DFT results

* hexagonal YRhP [P-62m, #189]: r2SCAN meta-GGA volume 17.1 Å³ per atom
* rhombohedral NiCoGe2Si2 [R3m, #160]: SevenNet-l3i5 (machine-learned potential) bulk modulus 137 GPa
* rhombohedral Li4RaSb2 [R-3m, #166]: r2SCAN meta-GGA formation energy -0.89 eV per atom
* tetragonal Y2ScInN4 [P4/mmm, #123]: MACE-MPA-0 (machine-learned potential) bulk modulus 159 GPa
* Mo2Ti3Mn [R-3m]: GGA-PBEsol (remark: without LO-TO splitting) highest zone-center phonon frequency 424 cm⁻¹
* tetragonal AgCuSc2Se4 [I-42m, #121], ε_[001] = -0.75%, uniaxial: r2SCAN meta-GGA lowest optical phonon at the zone centre (negative if imaginary) 26.16 cm⁻¹, mean electronic relative permittivity 7.211, long-wavelength refractive index (mean over directions) 2.685
* orthorhombic In4AlPAs4 [Imm2, #44], +3% strain along the [100] axis, no transverse cell relaxation: HSEsol theoretical smallest direct gap 0.757 eV, energy relative to the unstrained cell 8.545 meV/atom, uniaxial stress, positive in tension 3.420 GPa
* trigonal Ti2S3Te [P3m1, #156]: rVV10 volume 21.6 Å³ per atom
* monoclinic BiSbSe2Te [P2_1/m, #11]: sX-LDA (remark: doubtful) mean electron effective mass 0.14 electron masses
* monoclinic ZnGa2Se2S2 [C2, #5]: PET-OMat-S+D3(BJ) (machine-learned potential) shear modulus (Hill average) 29.22 GPa, Young's modulus (Hill average) 72.82 GPa, highest zone-centre vibration of the computed cell 335.1 cm⁻¹, energy of mixing from ZnGa2Se4 and ZnGa2S4 in the I-42m structure 4.082 meV/atom, Poisson's ratio (Hill average) 0.246, longitudinal speed of sound in a polycrystal 4.340 km/s
* monoclinic NbV3Pd8 [C2/m, #12]: PBEsol+DMFT largest lasting moment of a d shell in the paramagnet 0.614 μB, largest instantaneous moment of a d shell 2.078 μB, mass enhancement of the quasiparticles 1.398
* orthorhombic Ra2PdO3 [Immm, #71]: PET-MAD-S 1.6 (machine-learned potential) volume 18.6 Å³ per atom
* tetragonal TiSiSb [P4/nmm, #129]: HSE06 hybrid DFT density of states within about 0.2 eV of the Fermi level 0.367 states/eV per atom
* rhombohedral MgSnAsSb [R3m, #160]: r2SCAN meta-GGA mean electron effective mass 0.06 electron masses
* tetragonal ScAuF4 [P4/mmm, #123]: r²SCAN+D3(BJ)-ATM volume 12.9 Å³ per atom
* ScZn3InO6 [R3m], at 2 GPa: r²SCAN+rVV10 volume 12.1 Å³ per atom
* tetragonal LaNiAl3 [I4mm, #107]: PET-OMat-S (machine-learned potential) volume 19.3 Å³ per atom
* Pd2CuAl [P4/mmm]: DFT-LDA formation energy -0.65 eV per atom
* TaRh2Cu [Fm-3m]: r²SCAN+D3(BJ) density of states within about 0.2 eV of the Fermi level 0.234 states/eV per atom, mean Fermi velocity 4.922 10⁵ m/s
* tetragonal PbGeAs2 [I-42d, #122]: GGA-PBEsol (remark: doubtful: the cell is unstable against strain in DFT) elastic constant C11 103.1 GPa, elastic constant C12 58.66 GPa, elastic constant C13 35.42 GPa, elastic constant C33 33.05 GPa, elastic constant C44 10.62 GPa
* cubic SrNiO3 (strontium nickelate) [Pm-3m, #221]: rev-vdW-DF2+SOC (remark: doubtful) net magnetic moment 0.21 μB per atom
* rhombohedral LaHfP2 [R-3m, #166]: GGA-PBEsol (remark: without LO-TO splitting) highest zone-center phonon frequency 336 cm⁻¹
* rhombohedral La2GaAl [R3m, #160]: rVV10 density of states within about 0.2 eV of the Fermi level 0.705 states/eV per atom, mean Fermi velocity 3.524 10⁵ m/s
* Ga2AlB2P5 [R3m]: SCAN+rVV10 mean electron effective mass 0.41 electron masses
* Co2FeSi [Fm-3m], -3.6% uniaxial strain along [001], other dimensions held: DFT-LDA net magnetic moment 1.13 μB per atom [experiment: unstrained Co2FeSi (Fm-3m): saturation moment per atom 1.49 μB (at 4.2 or 5 K)]
* trigonal InGaTe [P3m1, #156], ε_[0001] = -2%, uniaxial: r²SCAN+SOC volume 27.5 Å³ per atom
* CeMnGe [P4/nmm]: HSEsol volume 18.5 Å³ per atom
* cubic Cu2As [Fm-3m, #225]: HSE06 hybrid DFT lowest optical phonon at the zone centre (negative if imaginary) 125.2 cm⁻¹
* monoclinic SrZnB2O5 [C2, #5]: GGA-PBEsol lowest optical phonon at the zone centre (negative if imaginary) 103.4 cm⁻¹, mean electronic relative permittivity 3.087, long-wavelength refractive index (mean over directions) 1.757
* hexagonal MgZnO2 [P-6m2, #187], +1% isotropic strain within the (10-10) plane: HSE06 hybrid DFT theoretical smallest direct gap 3.567 eV [experiment: MgZnO2 (alloy, P63mc): band gap 4.5 eV (film)]
* orthorhombic La2PdSi [Amm2, #38]: r2SCAN meta-GGA density 6.505 g/cm³, mean distance to the nearest neighbour 2.924 Å, lattice constant a 4.376 Å, lattice constant b 4.258 Å, lattice constant c 11.30 Å, mean distance from the Pd site to its 2 nearest neighbours 2.703 Å
* rhombohedral MnCo4Ga3 [R-3m, #166], -1.2% isotropic strain within the (0001) plane: HSE06 hybrid DFT (remark: doubtful: the run may have ended in a false, metastable or unconverged electronic or spin state) density of states within about 0.2 eV of the Fermi level 0.397 states/eV per atom, spin polarisation near the Fermi level -43.36 %, largest spin moment on one atom 3.950 μB, energy relative to the unstrained cell 3.193 meV/atom, mean in-plane stress, positive in tension -2.997 GPa